DFT results

monoclinic ZrO2 [P21/c, No. 14] was studied in PBE, where its cell parameter a equals 5.190 Å, its b lattice parameter equals 5.243 Å, its lattice parameter c equals 5.379 Å, its theoretical density equals 5.673 g cm⁻³, its mean nearest-neighbor separation equals 2.094 Å and its cell angle beta (conventional cell) equals 99.68 deg. In experiments on it, a = 5.147, b = 5.205, c = 5.319 Å (powder XRD, on the paper's own axes) and the density is 5.73 g/cm³ (monoclinic, free from Hf).